Computed values

* monoclinic ordered Ge₁.₅Si₀.₅C [No. 8], 7.5 GPa: GFN1-xTB (tight binding) calculated E_gap 0.00 eV
* tetragonal Ir₃Al [No. 140], 5 GPa: DFT (PBEsol) R(589 nm) 57.28 %, index of refraction at 589 nm 3.931, Im(ñ) at 589 nm 3.534, index of refraction at 193 nm 1.720, Im(ñ) at 193 nm 1.932
* tetragonal MgMnSe₂ [No. 115], +1% biaxial strain parallel to (001): AM05 direction-averaged hole mass mh (harmonic mean) 0.425 m0, maximum spin magnetic moment on a single atom 4.460 μB
* monoclinic C₄H₁₄I₂CoN₂O₆ [No. 14]: DFT (PBEsol) bulk modulus K 11 GPa
* CrPt6Cu [Fm-3m], at 6 GPa: DFT (r2SCAN) net magnetic moment μ 0.35 μB per atom
* cubic ZrRuFeSn [No. 215]: BLYP (remark: doubtful: it includes the strain energy of another functional's geometry) ΔHf -0.24 eV/atom
* monoclinic AuAg₂Te₂ [No. 12], -1.2% biaxial strain parallel to (010): DFT (PBEsol) R(589 nm) 56.02 %, index of refraction at 589 nm 2.666, Im(ñ) at 589 nm 3.288, index of refraction at 193 nm 1.193, Im(ñ) at 193 nm 1.800
* orthorhombic ScNi₂Pt₂Au [No. 44]: DFT (r2SCAN) a-axis length 4.864 Å, unit-cell edge length b 5.292 Å, c-axis length 6.965 Å, D_calc 13.88 g/cc, mean nearest-neighbour (NN) spacing 2.592 Å, distance from scandium to the closest atom in its first coordination shell 2.896 Å
* orthorhombic Ni₃Ag₅ [No. 65], NSP calculation: DFT (PBEsol) cell volume per atom 14.3 Å³/atom
* Hf4FeCuP2 [Pm], +3% uniaxial strain along [001]: DFT (r2SCAN) largest Hf–ligand distance in the first coordination shell 3.074 Å, mean strain normal to the load axis -0.832 %
* Ni3Au2Zn3 [P-4m2], -1.5% uniaxial strain along [001]: revTPSS density of states within about 0.2 eV of the Fermi energy 0.360 states/eV per atom, energy relative to the unstrained structure 1.362 meV atom⁻¹, uniaxial stress (+ tensile, − compressive) -1.531 GPa
* monoclinic In₅GaN₅As [No. 8], -1% biaxial strain parallel to (001): GFN1-xTB (tight binding) cell volume per atom 17.5 Å³/atom
* PCl5 [P21/c]: GW (G0W0 from PBE) calculated E_gap 5.28 eV
* trigonal Gd₂CN₂O₂ [No. 164]: LDA+U net magnetic moment μ 2.00 μB per atom
* trigonal Cs₃BiAs₆Se₁₂ [No. 147]: r2SCANh calculated E_gap 2.33 eV
* ZrAl3-type Pd₃In [No. 139], -0.5% biaxial strain parallel to (110): PET-OMAD-S (machine-learned potential) cell volume per atom 15.6 Å³/atom
* tetragonal Ca₅Ag₄Al [No. 123]: DFT (r2SCAN) (remark: doubtful) density of states within about 0.2 eV of the Fermi energy 0.662 states/eV per atom
* tetragonal NpSb [No. 123]: rVV10 cell volume per atom 26.8 Å³/atom; vs experiment: NpSb (Fm-3m): volume 30.58 Å³/atom (diffraction)
* NbPtCu4 [F-43m], +3.6% biaxial strain in the (001) plane: DFT (r2SCAN) D_calc 11.20 g/cc, mean nearest-neighbour (NN) spacing 2.513 Å, distance from platinum to the closest atom in its first coordination shell 2.748 Å, largest Pt–ligand distance in the first coordination shell 2.969 Å, (001) out-of-plane strain -2.988 %
* cubic BaSrCrSnO₆ [No. 216], +3% biaxial strain parallel to (001): HSE03 calculated E_gap 0.00 eV
* tetragonal SrAgGa₃ [No. 107]: DFT (PBEsol) cell volume per atom 20.8 Å³/atom
* trigonal ordered In₀.₅Ga₀.₅As [No. 156], +0.8% biaxial strain parallel to (101̄0): PET-MAD-S 1.6 (machine-learned potential) cell volume per atom 25.9 Å³/atom
* orthorhombic Mg₄La₂PtAg [No. 38]: DFT (r2SCAN) Debye temperature from elastic constants 244.3 K
* C8H10FNO [P-1]: HSE06+D3 (remark: doubtful) direction-averaged hole mass mh (harmonic mean) 4.443 m0